crystal & symmetry & case & theory & remark & result & experiment \\
\hline
CPb$_{2}$Si$_{5}$ & Cmm2, orthorhombic & - & LAK & - & DOS within ~0.2 eV of E$_{F}$ 0.277 states/eV per atom & - \\
lead tungsten fluoride (PbWF$_{6}$) & P312, trigonal & - & SCAN+rVV10 & - & E$_{f}$ -2.3 eV/atom & - \\
BaSeI & Immm & - & r²SCAN & - & theoretical density 4.561 g/cm³; mean nearest-neighbor separation 3.090 Å; a 4.676 Å; cell parameter along the b axis 6.824 Å; c 15.66 Å; d$_{avg}$ (Se site to first-shell neighbours) 2.398 Å & - \\
Ir2PbGe & P-6m2 & - & RPA@r2SCAN & - & ΔH$_{mix}$ relative to IrPb (P63/mmc) and IrGe (P63/mmc) 71.05 meV per atom & - \\
orthorhombic tridymite (silicon(IV) oxide) & C222$_{1}$, orthorhombic & - & MACE-MPA-0 (machine-learned potential) & - & volume 16 Å³ per atom & volume 15.08 Å³/atom (diffraction) \\
TiMoN & P4/nmm & - & PBEsol & without LO-TO splitting & highest Γ-point phonon frequency 634 cm⁻¹ & - \\
GeSi$_{2}$ & P-3m1, trigonal & -1.5% biaxial strain in the (0001) plane & r²SCAN & - & elastic strain energy 6.756 meV per atom; ⟨σ$_{∥}$⟩ (tension positive) -3.451 GPa & - \\
ZrNi2As2 & P-3m1 & - & HSE06 & - & E$_{f}$ -0.7 eV/atom & - \\
Ir$_{2}$PtNi intermetallic & I-4m2, tetragonal & +1.5% biaxial strain in the (001) plane & HSE06 & - & DOS within ~0.2 eV of E$_{F}$ 0.882 states/eV per atom; average Fermi velocity 4.367 10⁵ m/s; elastic strain energy 9.582 meV per atom; ⟨σ$_{∥}$⟩ (tension positive) 7.209 GPa & - \\
tetragonal IrV & - & - & GW (G0W0 from PBE) & - & DOS within ~0.2 eV of E$_{F}$ 0.950 states/eV per atom; average Fermi velocity 4.683 10⁵ m/s & - \\
Ba3Sc2WO9 & P-3m1 & - & r²SCAN & - & orientationally averaged effective hole mass (harmonic average) 1.227 mₑ & - \\
magnesium manganese silicide (MgMnSi) & P4/nmm, tetragonal & - & PBEsol & - & magnetic moment 0.5 μB/atom & - \\
ordered Sc$_{0.5}$In$_{0.5}$YN$_{2}$ & Cm, monoclinic & - & LDA & - & CBM effective mass 0.37 mₑ & - \\
SrCaRh$_{2}$Zn intermetallic & Imm2, orthorhombic & - & r2SCAN+rVV10 & - & volume 21 Å³ per atom & - \\
CrAu3 & Pm-3m & - & r²SCAN & not the ground state & magnetic moment 0.0 μB/atom & - \\
HfNi$_{6}$Sn intermetallic & P-6m2, hexagonal & - & MACE-MPA-0 (machine-learned potential) & - & K$_{0}$ 174 GPa & - \\
BaNi intermetallic & P6$_{3}$/mmc, hexagonal & - & HSE03 & - & volume 27 Å³ per atom & - \\
MgAuCuSn intermetallic & F-43m, cubic & - & PBEsol & - & volume 18 Å³ per atom & - \\
CoCuAl intermetallic & I4mm, tetragonal & -3.6% uniaxial strain along [110] & PET-OMat-S (machine-learned potential) & - & volume 12 Å³ per atom & - \\
InAl2Te3 & C2/m & - & r2SCAN+D3(BJ) & without LO-TO splitting & highest Γ-point phonon frequency 423 cm⁻¹ & - \\
SrCuGe & P63/mmc & +0.8% biaxial strain in the (11-20) plane & r²SCAN & - & DOS within ~0.2 eV of E$_{F}$ 0.706 states/eV per atom; elastic strain energy 0.837 meV per atom; ⟨σ$_{∥}$⟩ (tension positive) 0.756 GPa & - \\
Sc$_{3}$PtGa$_{5}$ intermetallic & P-62m, hexagonal & - & r2SCAN+D3(BJ) & - & calculated band gap 0.0 eV & - \\
CdGa2Se2Te2 & C2 & - & PBEsol & - & calculated minimum vertical band gap 1.026 eV & - \\
gallium aluminum antimonide (GaAl$_{2}$Sb$_{3}$) & P3m1, trigonal & at 4 GPa & r²SCAN & - & calculated band gap 1.1 eV & - \\